Calculated properties

| crystal | symmetry | case | theory | result | observed |
|---|---|---|---|---|---|
| cubic Na₃Hg | Fm3̄m | pressurized to 3 GPa | PET-OMat-S (machine-learned potential) | softest optical mode frequency at q = 0 (negative if unstable) 84.65 1/cm | - |
| α-Li₂O | - | (111)-plane biaxial strain: +2% | PET-MAD-S 1.6 (machine-learned potential) | softest optical mode frequency at q = 0 (negative if unstable) 419.6 1/cm | - |
| CaAuAs | P63/mmc | +2% biaxial strain in the (10-10) plane | GGA-PBEsol | softest optical mode frequency at q = 0 (negative if unstable) -29.10 1/cm | - |
| hexagonal CdZnSe₂ | P6₃mc | - | Stillinger-Weber (force field) | softest optical mode frequency at q = 0 (negative if unstable) 43.88 1/cm | - |
| AlN | - | 2D form | rev-vdW-DF2 | softest optical mode frequency at q = 0 (negative if unstable) 420.6 1/cm | - |
| trigonal CdHgS₂ | P3m1 | [0001] axis strained uniaxially by -1% | PET-MAD-S 1.6 (machine-learned potential) | softest optical mode frequency at q = 0 (negative if unstable) 28.80 1/cm | - |
| SiGe | P3m1 | -1% biaxial strain in the (10-10) plane | Tersoff (force field) | softest optical mode frequency at q = 0 (negative if unstable) 102.5 1/cm | - |
| B4 MgO | - | in the ZnO lattice | PET-OMat-S (machine-learned potential) | softest optical mode frequency at q = 0 (negative if unstable) 179.8 1/cm | - |
| orthorhombic NiSi | Pmmn | [010] axis strained uniaxially by -1.2% | GGA-PBEsol | softest optical mode frequency at q = 0 (negative if unstable) 183.9 1/cm | - |
| tetragonal BiOCl | P4/nmm | at 4 GPa | PBE+D3(BJ) | softest optical mode frequency at q = 0 (negative if unstable) 76.93 1/cm; direction-averaged optical dielectric constant 6.370 | - |
| orthorhombic SnO₂ | C222₁ | - | GGA-PBEsol | softest optical mode frequency at q = 0 (negative if unstable) -63.22 1/cm; direction-averaged optical dielectric constant 3.012; orientationally averaged refractive index in the long-wavelength limit 1.736 | SnO2 (P42/mnm): electronic permittivity = 4.05 (average over crystal directions), refractive index = 1.997 (at 589 nm) |
| cubic Zr₃Hg | Pm3̄n | - | GGA-PBEsol | softest optical mode frequency at q = 0 (negative if unstable) 81.88 1/cm | - |